Calculations on Ca2FeLaO6 (Fm-3m, cubic) with EV93 (remark: not the ground state) yield a magnetization M of 0.30 μB per atom.

Calculations on ordered Sn0.375Ge0.25Si0.375 (Cm, monoclinic) with optB88-vdW (remark: doubtful: it includes the strain energy of another functional's geometry) yield a formation enthalpy of 0.14 eV atom⁻¹.

Calculations on Au2MoNi (P4mm, tetragonal) with DFT-PBEsol yield a mean atomic volume of 14.8 Å^3/atom.

With rVV10, we obtain for AtCl3 (Cmc21) (+1.8% shear strain between [100] and [001]) (remark: doubtful: it relaxed to a cell whose proportions differ from the given one's by over 8%; without LO-TO splitting) a highest phonon wavenumber at q = 0 (without LO–TO splitting) of 292 1/cm.

Calculations on ordered Hf0.5Ti0.5C (P4/mmm, tetragonal) with DFT (LDA) yield a near-Fermi-level density of states (DOS, window half-width ≈ 0.2 eV) of 0.150 states/eV per atom.

With DFT (LDA), we obtain for AlAuTi (F-43m, cubic) a VRH Poisson's ratio of 0.308, a longitudinal sound speed in the polycrystalline material of 5.147 km s⁻¹, a speed of sound (shear waves, polycrystal) of 2.710 km s⁻¹ and a Debye temperature from elastic wave velocities of 344.7 K.

With revTPSS, we obtain for CNTi4V2 (P-3m1, trigonal) a calculated energy band gap of 0.00 eV.

Calculations on In2La3Zn (P4/mmm, tetragonal) with PET-MAD-S 1.6 (machine-learned potential) (remark: without LO-TO splitting) yield a highest phonon wavenumber at q = 0 (without LO–TO splitting) of 116 1/cm.

Calculations on PdY3Zn2 (P4/mmm, tetragonal) with DFT (r2SCAN) (remark: without LO-TO splitting) yield a highest phonon wavenumber at q = 0 (without LO–TO splitting) of 172 1/cm.

Calculations on ordered SnSe0.5S1.5 (C2, monoclinic) with r2SCAN+rVV10 (remark: doubtful: it relaxed to a cell whose proportions differ from the given one's by over 8%) yield an E_mix (ref. SnSe2 and SnS2, both I-42d) of 2.011 meV per atom.

Calculations on KAlO2 (Pna21) with DFT (r2SCAN) (remark: without LO-TO splitting) yield a highest phonon wavenumber at q = 0 (without LO–TO splitting) of 915 1/cm.

With mBEEF, we obtain for NbMo3Pd8 (C2/m) a mean atomic volume of 14.7 Å^3/atom.

Calculations on CaCo2O6 (P-31m, trigonal) (+2.25% axial strain along [11-20] at fixed cross-section) with DFT (r2SCAN) (remark: doubtful: the cells may differ in a second way, such as a distortion that only some of them made, so their differences needn't come from the stated change) yield an average nearest-neighbour interatomic distance of 1.874 angstrom, a smallest first-neighbour distance of cobalt of 1.808 angstrom and a maximum distance from Co to its first-shell neighbors of 1.851 angstrom.

With DFT (r2SCAN), we obtain for ZrCoBi (F-43m) (+2% uniaxial strain along [110]) (remark: without LO-TO splitting) a highest phonon wavenumber at q = 0 (without LO–TO splitting) of 219 1/cm.

Calculations on CN4Ru4Ta (P3m1, trigonal) with hybrid DFT (HSE06) (remark: doubtful: it includes the strain energy of another functional's geometry) yield a formation enthalpy of 0.45 eV atom⁻¹.

Calculations on beta-Li3N with AK13 yield a calculated energy band gap of 2.27 eV. Experiment gives Li3N (P6/mmm) a band gap of 2.2 eV (300 K).

Calculations on As2Au3CsRb2 (R-3m, rhombohedral) with WC yield a calculated lowest direct bandgap of 1.209 eV.

With HSE12s, we obtain for BaSrNi4 (Immm) a mean atomic volume of 20.6 Å^3/atom.

Calculations on C3Ca3Se (P-6m2, hexagonal) with mBJ (remark: doubtful) yield a CBM effective mass of 1.65 mₑ.

Calculations on ordered NbSe1.5Te0.5 (P-6m2, hexagonal) with HSE06+D3(BJ) yield a bulk modulus of 58 GPa.

With DFT-PBEsol, we obtain for Ca2N2F (C2/c) (-1% biaxial strain in the (001) plane) (remark: without LO-TO splitting) a highest phonon wavenumber at q = 0 (without LO–TO splitting) of 1279 1/cm.

With r2SCAN+D3(BJ)-ATM, we obtain for F4O2OsRb2 (C2/m, monoclinic) (applied [010]–[100] shear of +0.75%) a static k value of 7.0.

Calculations on F2HNa3 (Immm, orthorhombic) (+1.6% axial strain along [001] at fixed cross-section) with DFT-PBEsol yield a frequency of the lowest Γ-point optical mode (negative values denote imaginary frequencies) of 146.3 1/cm, an orientationally averaged electronic relative permittivity ε_r,∞ of 2.231 and a directionally averaged long-wavelength refractive index of 1.494.

With PET-OMat-S (machine-learned potential), we obtain for ordered Al0.5Ga0.5Pd (Cmcm, orthorhombic) (remark: without LO-TO splitting) a highest phonon wavenumber at q = 0 (without LO–TO splitting) of 258 1/cm.

Calculations on gray tin (Sn) (pressurized to 2 GPa) with MS-B86bl yield a calculated energy band gap of 0.00 eV. Measurements on Sn (Fd-3m) at ambient pressure find a band gap of 0 eV (at an unstated temperature).

Calculations on ordered AlP0.2Sb0.8 (R3m, rhombohedral) with PET-OMAD-S+D3(BJ) (machine-learned potential) yield a formation enthalpy of -0.08 eV atom⁻¹.

Calculations on Ge5Sn (Imm2, orthorhombic) with PET-MAD-S 1.6 (machine-learned potential) yield a frequency of the lowest Γ-point optical mode (negative values denote imaginary frequencies) of 63.44 1/cm.

With Stillinger-Weber (force field), we obtain for Hg6S2Se3Te (P1, triclinic) a mean atomic volume of 27.9 Å^3/atom.

With HSE12+SOC, we obtain for KAgZrF6 (P312) (at 5 GPa) a calculated lowest direct bandgap of 5.907 eV.

Calculations on GaTaO4 (Cmmm) (+1% uniaxial strain along [100]) with DFT (r2SCAN) yield a mean atomic volume of 11.0 Å^3/atom.

Calculations on Ge2LuMnNi (I-4m2, tetragonal) with AM05 yield a near-Fermi-level density of states (DOS, window half-width ≈ 0.4 eV) of 0.818 states/eV per atom, a spin polarisation of the electronic states near the Fermi level of -14.47 % and a largest on-site spin moment of 1.734 Bohr magnetons.

With DFT-PBEsol, we obtain for RbSbTe2 (R-3m) (remark: doubtful) a static k value of 34.4.